Computed values

formula; space group; system; measured; theory; mean atomic volume [Å³ per atom]
orthorhombic plutonium disilicide; No. 65; -; PuSi2 (I41/amd): volume 17.99 Å³/atom (diffraction); r2SCAN; 18.6
antiperovskite Sc3InN; No. 221; -; volume 17.60 Å³/atom (diffraction); MS2; 17.8
cubic ReW3O12; No. 229; -; -; PBEsol; 13.7
tetragonal Ti3Cu4; No. 139; -; volume 13.86 Å³/atom (diffraction); BEEF-vdW; 14.2
orthorhombic Ca3ScNSb2; No. 71; -0.5% [010] uniaxial strain; -; BEEF-vdW; 24.8
Sr12Ag2TlIn; Cmmm; -; -; PBEsol; 41.1
monoclinic C6H2F4O2; No. 14; pressure: 1 GPa; -; HSE06+D3; 10.1
hexagonal-diamond germanium; No. 194; biaxial ε∥ = +1.5%, (11-20) plane; unstrained Ge (Fd-3m): volume 22.64 Å³/atom (298 K, diffraction); r2SCAN; 23.4
hexagonal ordered W0.25Mo0.75STe; No. 187; -; -; rev-vdW-DF2; 21.3
C2H4S2; Pna21; -; -; rVV10; 13.5
orthorhombic Hf3Zr2MnGaSb2; No. 38; antiferromagnetic order between adjacent (100) planes; -; HSE06; 21.6
WCu7; Fm-3m; -; -; PBEsol; 12.0